| Compound | Symmetry | Case | Method | Calculated electronic band gap [eV] | measured |
|---|---|---|---|---|---|
| ordered NaAgSe₀.₅Te₀.₂₅S₀.₂₅ | #107 | +1.6% uniaxial strain along [100] | HSE06@PBE | 1.1 | - |
| Ba2InSbSe5 | Cmc21 | -1.5% biaxial strain in the (001) plane | HSE06@PBE | 1.5 | unstrained Ba2InSbSe5 (Cmc21): band gap 1.92 eV (powder) |